First-principles data

SevenNet-0 (machine-learned potential) predicts that TiNiGa in P-62m has an atomic volume of 14.0 Å^3/atom. Measurements on it find a volume of 14.08 Å³/atom (diffraction).
PBEsol predicts that Rb2KInF6 in Fm-3m (biaxially strained by +2.4% in the (001) plane) has a me* of 0.55 mₑ.
GFN1-xTB (tight binding) predicts that ordered NbS0.75Se1.25 in P3m1 (remark: without LO-TO splitting) has a top zone-centre optical mode of 328 cm^-1.
PBEsol predicts that ordered Mg0.5Zn0.5S0.5Se0.5 in P3m1 (+1.6% strain along [0001], no Poisson relaxation) has a low-frequency dielectric constant of 8.6.
PBEsol predicts that HfV in P-6m2 has a total magnetic moment per atom of 0.54 μB/atom.
MACE-MPA-0 (machine-learned potential) gives PtNiCu2Al4 in Pmmm (biaxially strained by -1% in the (001) plane) (remark: doubtful: it relaxed to a cell whose proportions differ from the given one's by over 8%) an atomic volume of 13.2 Å^3/atom.
PBE predicts that AgIn in P4/mmm (remark: without LO-TO splitting) has a top zone-centre optical mode of 127 cm^-1.
GW (G₀W₀@PBE) gives 2H-SnS2 in P-3m1 (under +5.4% shear between [1-100] and [0001]) a calculated Eg (direct) of 2.466 eV. In the lab, unstrained SnS2 (P-3m1) shows a smallest direct gap of 2.88 eV (optical measurement).
PBEsol+D3(BJ) predicts that InGa2P3 in P3m1 (biaxially strained by +0.5% in the (0001) plane) has a me* of 0.09 mₑ.
PET-OMat-S (machine-learned potential) gives Au2CuIn in Pmmm a lowest zone-center optical phonon frequency (negative if imaginary) of 33.35 cm^-1.
LDA predicts that B2NP in P-6m2 has an atomic volume of 11.7 Å^3/atom.
PBEsol gives Co5Ni2SiGe3 in P-6m2 (under 6 GPa pressure) a density of states N(E) averaged over approximately EF ± 0.4 eV of 0.856 states/eV per atom, a spin polarization near the Fermi level of -23.02 % and a maximum local spin moment of 0.784 μB.